At the HSEsol level, tetragonal InO [I4/mmm] shows a volume of 17.7 Å³/atom.
At the r2SCAN+rVV10 level, orthorhombic In₂PbTe₄ [Cccm] shows a volume of 34.5 Å³/atom.
According to r2SCAN+rVV10, AuInSe2 [I-42m] has a volume of 27.8 Å³/atom.
At the DFT (r2SCAN) level, tetragonal Ga₂MgN₄Si [I4̄2m] shows a volume of 11.0 Å³/atom.
Experiment gives As2Pa (P4/nmm) a volume of 21.33 Å³/atom (diffraction). At the rev-vdW-DF2 level, tetragonal As₂Pa [P4/nmm] shows a volume of 21.7 Å³/atom.
According to hybrid DFT (HSE06), tetragonal GeLi₂PbS₄ [I4̄2m] has a volume of 20.8 Å³/atom.
At the DFT (r2SCAN) level, rhombohedral La₆O₁₂Tc [R3̄] shows a volume of 16.0 Å³/atom.
At the DFT (r2SCAN) level, cubic AlN₈Ti₇ [Fm3̄m] shows a volume of 9.3 Å³/atom.
At the DFT (r2SCAN) level, monoclinic ScTe₄Y₂ [C2/m] shows a volume of 31.6 Å³/atom.
According to r2SCAN+U, monoclinic KMn₃O₆ [Cm] has a volume of 14.1 Å³/atom.
According to r2SCAN+rVV10, tetragonal AlBi₃In₂ [I4̄m2] has a volume of 35.8 Å³/atom.
Measurements on B3NdO6 (C2/c) find a volume of 10.18 Å³/atom (diffraction). According to DFT (r2SCAN), α-B₃NdO₆ has a volume of 10.2 Å³/atom.
According to DFT (r2SCAN), orthorhombic B₄Ru [Pmmn] has a volume of 8.1 Å³/atom.
According to hybrid DFT (HSE06), α-HfO₈W₂ has a volume of 17.6 Å³/atom.
At the r2SCAN+U level, CaNi(CO3)2 [R-3] shows a volume of 10.5 Å³/atom.
According to r2SCAN+U, GeV3O9 [I4cm] has a volume of 15.1 Å³/atom.
According to DFT (r2SCAN), delafossite CoO₂Pt has a volume of 10.2 Å³/atom.
At the r2SCAN+U level, triclinic NiO₃V [P1̄] shows a volume of 9.8 Å³/atom.
Measurements on Nb2O7Sr2 (Cmc21) find a volume of 13.58 Å³/atom (diffraction). At the DFT (r2SCAN) level, triclinic Nb₂O₇Sr₂ [P1̄] shows a volume of 14.9 Å³/atom.
At the DFT (r2SCAN) level, hexagonal Mg₂O₈Pt₃ [P6₃mc] shows a volume of 11.4 Å³/atom.
According to r2SCAN+rVV10, orthorhombic Cu₄In₉La₁₁ [Cmmm] has a volume of 27.3 Å³/atom.
According to r2SCAN0, tetragonal Ba₃Mo₂O₇ [I4/mmm] has a volume of 14.7 Å³/atom.
According to DFT (r2SCAN), hexagonal Cu₃Si [P6₃/mmc] has a volume of 11.6 Å³/atom.
Experiment gives HILi2O (Pnma) a volume of 19.12 Å³/atom (diffraction). According to HSE06+D3, orthorhombic HILi₂O [Pnma] has a volume of 17.6 Å³/atom.
At the DFT-PBEsol level, monoclinic AgIrNd₂ [P2₁/m] shows a volume of 23.9 Å³/atom.
According to r2SCANh, rhombohedral O₉Sc₄Sr₃ [R3] has a volume of 13.6 Å³/atom.
At the DFT (r2SCAN) level, tetragonal B₂Co₅Si [I4/mcm] shows a volume of 9.2 Å³/atom.
At the r2SCANh level, Ca(N3)2 [Fddd] shows a volume of 13.1 Å³/atom.
At the DFT (r2SCAN) level, tetragonal In₄Li₃Ti [P4/mmm] shows a volume of 19.0 Å³/atom.
According to DFT (r2SCAN), tetragonal PrSi₂ [I4₁/amd] has a volume of 21.2 Å³/atom.
At the DFT (r2SCAN) level, tetragonal Nb₄O₆Sr [P4/mmm] shows a volume of 12.8 Å³/atom.
According to DFT (r2SCAN), triclinic Cs₄FeGa₃S₈ [P1] has a volume of 31.4 Å³/atom.